DFT results

| Compound | Symmetry | Case | Functional | Remark | Result | experimental value |
|---|---|---|---|---|---|---|
| trigonal MgCdHgSe₃ | P3m1, trigonal | -1.6% biaxial strain parallel to (112̄0) | r²SCAN | - | out-of-plane strain normal to (112̄0) 1.631 % | - |
| trigonal In₂AlN₃ | P3̄m1, trigonal | +1.2% strain applied along the [112̄0] axis | PBEsol | - | a 3.146 Å; lattice constant c 15.57 Å; density 7.373 g/cc; average nearest-neighbor distance 2.201 Å; shortest N–neighbor distance in the first coordination shell 2.099 Å; longest N bond length in the first coordination shell 2.321 Å | - |
| chalcopyrite CuGaSe₂ | - | under biaxial strain of +1.6% in the (001) plane, other dimensions fixed | LDA | - | computed bandgap 0.00 eV | unstrained CuGaSe2 (chalcopyrite, I-42d): band gap 1.73 eV (low temperature) |
| trigonal Sc₃B₅N₈ | P3m1, trigonal | - | PBE+D3(BJ) | - | density 3.151 g/cc; average nearest-neighbor distance 1.756 Å; a 2.670 Å; lattice constant c 25.69 Å; mean distance between the Sc site and its first-shell neighbors 2.099 Å | - |
| rhombohedral Ga₄PAs₂Sb | R3m, rhombohedral | - | PET-MAD-S 1.6 (machine-learned potential) | - | B0 62 GPa | - |
| orthorhombic ZrTi₃O₈ | C222, orthorhombic | - | GW (G0W0@PBE) | - | computed direct band gap 3.651 eV | - |
| cubic Al₃GaAs₄ | P4̄3m, cubic | +3% biaxial strain parallel to (111) | HSE06 | - | computed bandgap 1.42 eV | unstrained Ga0.25Al0.75As (alloy, F-43m): band gap 2.0 eV (300 K, indirect, Schottky barrier photoresponse) |
| alumotantite (AlTaO₄) | - | under biaxial strain of +1.6% in the (010) plane, other dimensions fixed | PBEsol | without LO-TO splitting | maximum zone-center phonon frequency (no LO-TO splitting) 816 cm-1 | - |
| tetragonal CdSnO₂ | P4/nmm, tetragonal | - | PBE+D3(BJ) | - | direction-averaged hole mass mh (harmonic mean) 0.800 m₀ | - |
| CuPt-ordered Ga₂PAs | R3m, rhombohedral | +0.75% biaxial strain parallel to (112̄0) | PET-OMat-S (machine-learned potential) | - | strain-induced change in total energy 1.196 meV per atom; mean in-plane stress σ∥ (positive = tensile) 1.113 GPa | - |
| trigonal NbWSe₃Te | P3m1, trigonal | +2% biaxial strain parallel to (0001) | RPBE | - | DOS near EF (about ±0.2 eV) 0.514 states/eV per atom | - |
| orthorhombic Sr₂HfTiO₆ | Amm2, orthorhombic | under biaxial strain of +2% in the (001) plane, other dimensions fixed | PBEsol | doubtful | direction-averaged hole mass mh (harmonic mean) 1.380 m₀ | - |
| rhombohedral Zn₂AsBr | R3m, rhombohedral | +2.25% strain applied along the [112̄0] axis | LDA | without LO-TO splitting | maximum zone-center phonon frequency (no LO-TO splitting) 275 cm-1 | - |
| tetragonal Mg₂CdZnSe₄ | P4/mmm, tetragonal | -0.75% biaxial strain parallel to (110) | r²SCAN | - | strain-induced change in total energy 1.029 meV per atom; mean in-plane stress σ∥ (positive = tensile) -1.071 GPa | - |
| monoclinic AuCu₃Ge₄ | P2/m, monoclinic | -1.5% strain applied along the [100] axis | PBEsol | - | V/N 16.0 Å³/atom | - |
| trigonal Cu₂InScO₄ | P3̄m1, trigonal | +1.5% biaxial strain parallel to (112̄0) | PET-OMat-S (machine-learned potential) | - | V/N 13.9 Å³/atom | - |
| defect chalcopyrite HgGa₂S₄ | I4̄, tetragonal | +1% strain applied along the [001] axis | HSE06@PBE | - | computed direct band gap 2.678 eV | unstrained HgGa2S4 (thiogallate, I-4): smallest direct gap 2.84 eV (300 K, optical) |
| hexagonal Pd₈In₃Bi | P6̄m2, hexagonal | - | PBE | - | DOS near EF (about ±0.4 eV) 0.453 states/eV per atom | - |
| In5AlP2As4 | Pm | -0.8% biaxial strain in the (001) plane | PBE | - | longest As bond length in the first coordination shell 2.668 Å; out-of-plane strain normal to (001) 0.379 % | - |
| orthorhombic HfTi₄N₅ | Immm, orthorhombic | at 16 GPa | PBEsol | - | DOS near EF (about ±0.2 eV) 0.380 states/eV per atom | - |
| hexagonal MoP | - | at 5 GPa | PET-MAD-S 1.6 (machine-learned potential) | without LO-TO splitting | maximum zone-center phonon frequency (no LO-TO splitting) 381 cm-1 | MoP (P-6m2) at ambient pressure: highest zone-centre phonon 409 cm⁻¹ (single crystal, Raman at room temperature) |
| NbW6 | Fmmm | -2% uniaxial strain along [100] | LAK | doubtful: the k-mesh, or the interpolation on it, may be too coarse | DOS near EF (about ±0.2 eV) 0.358 states/eV per atom | - |
| rhombohedral Na₂Ba₃Sr₃ | R3m, rhombohedral | - | SevenNet-0 (machine-learned potential) | - | frequency of the lowest Γ-point optical mode (negative values denote imaginary frequencies) 34.13 cm-1 | - |
| GeWTe₃ | - | two-dimensional crystal, in the GeCrTe₃ lattice | PBEsol | - | average nearest-neighbor distance 2.566 Å; thickness d from the bottommost to the topmost atom 3.516 Å; average nearest-neighbor distance at the 6-coordinate W site 2.780 Å | - |